Simulation summary

Calculations on TiHf₂O₆ (space group C222) (+3.6% shear strain between [100] and [010]) with PBE yield an E_strain of 1.382 meV per atom and a tangential stress of 0.540 GPa. Calculations on TaNbN₂ (space group P2/m) with LAK yield an electronic DOS in a window of about ±0.4 eV centered on the Fermi energy of 0.368 states/eV per atom. With PBE, we obtain for Ge₂Bi₂Te₅ (space group Cm) (+1% biaxial strain in the (100) plane) a cell length a of 13.91 angstrom, a cell length b of 6.276 angstrom, a cell parameter along the c axis of 9.857 angstrom, a density of 6.471 g/cm3, an average nearest-neighbor distance ⟨dNN⟩ of 2.881 angstrom and a shortest Te–neighbor distance in the first coordination shell of 2.747 angstrom. As measured, unstrained Ge2Bi2Te5 (trigonal, P-3m1) has a density of 7.17 g/cm³ (293 K, from X-ray cell). With optB88-vdW, we obtain for copper indium diselenide (space group P-4m2) (+3% uniaxial strain along [001], other dimensions held) an E_strain of 4.639 meV per atom and a σ_uniaxial (tensile > 0) of 1.849 GPa. With PBEsol, we obtain for W₂CO (space group P-6m2) an electronic DOS in a window of about ±0.2 eV centered on the Fermi energy of 0.496 states/eV per atom and a Fermi-surface average of vF of 5.529 10⁵ m/s. Calculations on ScCu₂InO₄ (space group P312) with PBEsol yield a formation enthalpy of -1.79 eV per atom. Calculations on Al3PAsSb (space group Imm2) with rev-vdW-DF2 yield a cell volume per atom of 24.6 Å³ per atom. With PBEsol, we obtain for Fe (space group Fm-3m) a C44 of 261.6 GPa, a ν_VRH of 0.238, an aggregate compressional wave velocity VP of 7.655 km/s, a polycrystalline transverse sound velocity of 4.487 km/s and a Debye characteristic temperature from elastic data of 689.8 K. As measured, Fe (Im-3m) has a Poisson's ratio of 0.28 (welded), a longitudinal speed of sound of 5950 m/s (298 K, electrolytic iron), a transverse speed of sound of 3.24 km/s (polycrystal, 295 K) and a Debye temperature of 453 K (calorimetric, fit to whole heat capacity curve). Calculations on MgZnO₂ (space group P3m1) (+2% biaxial strain in the (0001) plane) with PBE yield a computed minimum direct band gap of 1.688 eV. In experiments on MgZnO2 (alloy, P63mc), the band gap is 4.5 eV (film). With PBEsol, we obtain for cubic perovskite cesium cadmium fluoride (space group Pm-3m) (+2% biaxial strain in the (001) plane) an E_strain of 4.329 meV per atom and a mean in-plane stress σ∥ (positive = tensile) of 2.210 GPa. With PW91, we obtain for HfCoSi₄ (space group Amm2) (on the lattice of HfTiSi4) an electronic DOS in a window of about ±0.2 eV centered on the Fermi energy of 0.555 states/eV per atom. Calculations on Sc₃AlN₄ (space group Cmmm) (-1.6% biaxial strain in the (001) plane) with PET-OMAD-S (machine-learned potential) yield an E_strain of 8.121 meV per atom and a mean in-plane stress σ∥ (positive = tensile) of -7.996 GPa. With LDA, we obtain for HfSnO₄ (space group Cmmm) (+1% biaxial strain in the (001) plane) an E_strain of 2.640 meV per atom and a mean in-plane stress σ∥ (positive = tensile) of 3.517 GPa. Calculations on CoPd (space group R-3m) with PBE yield an electronic DOS in a window of about ±0.2 eV centered on the Fermi energy of 1.164 states/eV per atom, a Fermi-surface average of vF of 3.390 10⁵ m/s, a spin polarisation of the electronic states near the Fermi level of -75.60 % and a largest on-site spin moment of 1.924 μB. As measured, CoPd (phase not stated) has an ordered moment of 2 μB (for Co, neutron diffraction). With PBE+D3(BJ), we obtain for WMoS4 (space group C2/m) (at 3 GPa) a cell volume per atom of 16.6 Å³ per atom. Calculations on SnGe2Si2 (space group R3m) with PET-OMat-S (machine-learned potential) yield a Voigt–Reuss–Hill shear modulus of 40.24 GPa, a Young's modulus E in the Hill approximation of 98.58 GPa, a C11 of 117.5 GPa, a C12 of 32.36 GPa, a C13 of 27.47 GPa and a C33 of 127.8 GPa. With non-SCC DFTB (tight binding), we obtain for orthorhombic tridymite (silica) (space group C222₁) (+2% uniaxial strain along [001]) a cell volume per atom of 14.2 Å³ per atom. When unstrained SiO2 (C2221) is measured, the volume is 15.08 Å³/atom (diffraction). With PET-MAD-S 1.6 (machine-learned potential), we obtain for KAgB₂H₈ (space group P3m1) a cell volume per atom of 13.3 Å³ per atom. Calculations on PbSi₃C₄ (space group Amm2) (Pm order) with PET-OMAD-S (machine-learned potential) yield a total energy with respect to the Amm2-ordered phase of 0.000 meV per atom. With r2SCAN, we obtain for Ge2SiC (space group P3m1) (at 16 GPa) a volumetric change of -13.05 %. With CHGNet 0.3.0 (machine-learned potential), we obtain for Hf₃Ge₂ (space group P4/mbm) (-1% biaxial strain in the (110) plane) an E_strain of 1.459 meV per atom and a mean in-plane stress σ∥ (positive = tensile) of -1.184 GPa. With RPBE, we obtain for Ta₂F (space group Fmmm) (remark: doubtful: it includes the strain energy of another functional's geometry) a formation enthalpy of -0.71 eV per atom. Calculations on In₃ScN₄ (space group P3m1) with SevenNet-0 (machine-learned potential) (remark: without LO-TO splitting) yield an ω_max(Γ) of 565 1/cm. Calculations on HgZn₃S₃Se (space group P3m1) with WC yield a computed band gap Eg of 0.87 eV. With r2SCAN, we obtain for glaserite-type K₃NaSe₂O₈ (space group P-3m1) a cell volume per atom of 15.8 Å³ per atom. Experiment gives it a volume of 16.29 Å³/atom (diffraction). Calculations on Ag3Cu5O4 (space group Cm) (+1.6% uniaxial strain along [001], other dimensions held) with PBEsol yield an average nearest-neighbor distance ⟨dNN⟩ of 1.894 angstrom, a shortest O–neighbor distance in the first coordination shell of 1.805 angstrom and a largest O–ligand distance in the first coordination shell of 1.851 angstrom. With PBE, we obtain for a 2D slab of WMoTe₄ (-0.8% biaxial strain in its plane) a conduction band minimum below the vacuum level of 3.63 eV. With HSE06@PBE, we obtain for WMoSe2Te2 (space group P3m1) a computed minimum direct band gap of 1.768 eV. Calculations on aluminum telluride (space group R3) with PBEsol yield a cell length a of 7.194 angstrom, a cell parameter along the c axis of 20.72 angstrom, a density of 4.686 g/cm3 and an average nearest-neighbor distance ⟨dNN⟩ of 2.584 angstrom. Measurements on Al2Te3 (defect wurtzite) find a density of 4.5 g/cm³. With r2SCAN, we obtain for cubic perovskite PbVO₃ (spins ferromagnetic) a net spin moment of 0.20 μB/atom. With MACE-MPA-0 (machine-learned potential), we obtain for ZrTi₉Ge₆ (space group Amm2) (at 9 GPa) a cell volume per atom of 15.6 Å³ per atom. Calculations on zinc-blende AlP (space group F-43m) (+0.75% uniaxial strain along [001]) with LDA yield an E_strain of 0.286 meV per atom and a σ_uniaxial (tensile > 0) of 0.650 GPa.